First-principles data

| Compound | Symmetry | Theory | Result | measured |
|---|---|---|---|---|
| VO(SO4)·6H2O | P-1 | r2SCAN+U+rVV10 | calculated Eg (direct) 2.76 eV | - |
| rhombohedral Bi2Au3K3 | R-3m, rhombohedral | HSE06 | calculated Eg (direct) 1.21 eV; calculated electronic band gap Eg with SOC included 0.74 eV; calculated smallest direct gap including spin–orbit coupling (SOC) 0.74 eV | - |
| trigonal Se | P3121 | GW (G0W0 from r2SCAN) | calculated Eg (direct) 1.81 eV; spectral weight of the quasiparticle peak at the VBM 0.75; QP weight at the CBM 0.75; calculated electronic band gap Eg with SOC included 1.63 eV; calculated smallest direct gap including spin–orbit coupling (SOC) 1.72 eV | smallest direct gap = 1.95 eV (at an unstated temperature), band gap = 1.79 eV |
| orthorhombic Ag3KO2 | Ibam, orthorhombic | r2SCAN | calculated Eg (direct) 0.93 eV | - |
| Mg4Sb2O9 | P-1 | HSE06 | calculated Eg (direct) 4.33 eV; calculated electronic band gap Eg with SOC included 4.23 eV; calculated smallest direct gap including spin–orbit coupling (SOC) 4.33 eV | - |
| monoclinic V2Fe2PbO8F2 | C2/m, monoclinic | r2SCAN+U | calculated Eg (direct) 2.26 eV; calculated electronic band gap Eg with SOC included 2.24 eV | - |
| C12H16N2O3 | P-1 | HSE06 | calculated Eg (direct) 5.52 eV; calculated electronic band gap Eg with SOC included 5.41 eV | - |
| monoclinic FrAgN2O6 | C2/m, monoclinic | r2SCAN | calculated Eg (direct) 3.10 eV; calculated electronic band gap Eg with SOC included 3.06 eV; calculated smallest direct gap including spin–orbit coupling (SOC) 3.06 eV | - |